Computed values

Within DFT-LDA, Se incorporated on the As sublattice in Al2PAs (No. 115) (1 out of 8) is found to have a substitution energy E_sub of 0.17 eV.
Within MACE-MPA-0 (machine-learned potential), Sr2TeS (No. 123) is found to have an alloy formation enthalpy from the Fm-3m parent compounds SrTe and SrS of 91.95 meV per atom.
Within GGA-PBEsol, Sb incorporated on the Si sublattice (site 2 of 2) in SnSi2N4 (No. 11) (1 out of 8) is found to have a substitution energy E_sub of 5.77 eV.
Within PBE+D3, the (11-20) surface of GeSiCSn (No. 156) (7.4-Å-thick slab) is found to have an EA of 4.19 eV.
The (11-20) surface of SnSi2Ge3 (No. 156) (H-passivated thin film, t = 8.0 Å) was studied in HSE06 hybrid DFT, where its valence band maximum below the vacuum level equals 4.88 eV.
Within GGA-PBEsol, C14 MoBe2 (No. 194) is found to have a D(E) averaged from about 0.4 eV below to about 0.4 eV above EF of 0.299 states/eV per atom.
Within GGA-PBE, neutral interstitial H in AlAg (No. 59) (-1.2% biaxial strain in the (010) plane, 32-atom supercell) is found to have a D(E) averaged from about 0.4 eV below to about 0.4 eV above EF of 0.272 states/eV per atom.
Within PBE+D3(BJ), Sn3Se4S2 (No. 2) is found to have an average volume per atom of 24.5 Å³ per atom.
Ge was studied in PBE+D3, where its average volume per atom equals 23.7 Å³ per atom. Experiment gives it a volume of 22.63 Å³/atom (diffraction).
A (110)-cut slab of IrRu (approximately 8 Å thick, {100} in cubic notation, with silver replacing the outermost iridium) was studied in GGA-PBEsol, where its D(E) averaged from about 0.2 eV below to about 0.2 eV above EF equals 1.221 states/eV per atom.
BiSb3Te6 (No. 6) was studied in PET-OMat-S+D3(BJ) (machine-learned potential), where its bulk elastic modulus equals 30 GPa. When Bi0.5Sb1.5Te3 (alloy, R-3m) is measured, the bulk modulus is 43.7 GPa (initial sample before powdering, 4 mass% excess Te, ultrasonic).
Within GGA-PBEsol, the (110) surface of CsCl-type CsBr (15.0-Å-thick slab) is found to have an E_surf of 0.15 J/m².
Within GGA-PBEsol, MoGaAs (I4mm) is found to have a D(E) averaged from about 0.4 eV below to about 0.4 eV above EF of 0.273 states/eV per atom.
Neutral interstitial F in GaN (+1% biaxial strain in the (0001) plane, 36-atom supercell) was studied in GGA-PBEsol, where its largest host-atom relaxation distance equals 0.118 Å.
Within PET-OMat-S (machine-learned potential), AlInB2Sb4 (No. 8) is found to have an average volume per atom of 25.3 Å³ per atom.
Within DFT-LDA, the (001) surface of rock-salt NbC (No. 225) (17.9-Å-thick slab) is found to have a D(E) averaged from about 0.2 eV below to about 0.2 eV above EF of 0.399 states/eV per atom.
The (110) surface of CdAg2Mg (No. 225) (9.3-Å-thick slab) was studied in r2SCAN meta-GGA (remark: doubtful: it includes the strain energy of another functional's geometry), where its E_surf equals 0.87 J/m².
Within DFT-LDA, a two-dimensional structure of 4H-SnS2 (No. 186) (2L) is found to have an energy of cleavage of 0.17 J/m².
A sheet of Sb2SeTe2 (R3m) (3 layers) was studied in HSEsol, where its calculated band gap Eg equals 0.23 eV. Measurements on bulk Sb2SeTe2 (alloy, R-3m) find a band gap of 0.38 eV (4.2 K, infrared transmission).
Within GGA-PBEsol, the (010) surface of CuAuCs2O2 (No. 12) (5.8-Å-thick slab) is found to have a mean nearest-neighbor separation of 2.173 Å, a film thickness measured between the outermost atomic centers of 3.272 Å and a separation of the closest pair of atoms of 1.814 Å.
Si incorporated on the P sublattice (site 2 of 4) in GaIn2AlP4 (No. 6) (12.5% Si-doped) was studied in r2SCAN meta-GGA, where its calculated largest eigenvalue gap in the neighborhood of the Fermi level equals 1.174 eV and its calculated energy gap between occupied and unoccupied states equals 0.000 eV. Experiment gives undoped Al0.25Ga0.25In0.5P (alloy, F-43m) a band gap of 2.25 eV (disordered alloy, at direct-indirect crossover composition).
Nb2LiNaO6 (No. 146) was studied in GGA-PBEsol, where its calculated density equals 4.565 g/cm^3, its mean nearest-neighbor separation equals 1.957 Å, its mean bond length at the Li site for 6-fold coordination equals 2.205 Å and its mean bond length at the Na site for 6-fold coordination equals 2.400 Å.
A neutral vacancy on the W sublattice in WTaS2Se2 (No. 156) (supercell size: 24 atoms, reference: pure elements) was studied in PBE+D3(BJ), where its E_f equals 5.23 eV.
Within SevenNet-l3i5 (machine-learned potential), CoCuAl2 (Pmn21) is found to have an average volume per atom of 12.7 Å³ per atom.